First-principles data

Within PET-OMAD-S (machine-learned potential), hexagonal Ag₃Al (space group P6̄m2) is found to have a compression modulus of 110 GPa.

Within GGA-PBEsol, trigonal AuPAs (space group P3m1) is found to have a compression modulus of 116 GPa.

orthorhombic ordered ZrSe₀.₅S₀.₅ (space group Imma) was studied in HSE06, where its compression modulus equals 93 GPa.

As measured, RuAl (Pm-3m) has a bulk modulus of 208 GPa (polycrystal, experimental column of Table 8). B2 RuAl was studied in GGA-PBEsol, where its compression modulus equals 221 GPa.

LaBi4AgS8 (space group R3m) was studied in GGA-PBEsol, where its compression modulus equals 49 GPa.

rhombohedral NbAl₂C₂ (space group R3̄m) was studied in PET-OMAD-S (machine-learned potential), where its compression modulus equals 157 GPa.

Within PET-MAD-S 1.6 (machine-learned potential), tetragonal Cd₂SnSiAs₄ (space group I4̄2m) is found to have a compression modulus of 58 GPa.

rhombohedral Sn₃SeS₅ (space group R3) was studied in rVV10, where its compression modulus equals 36 GPa.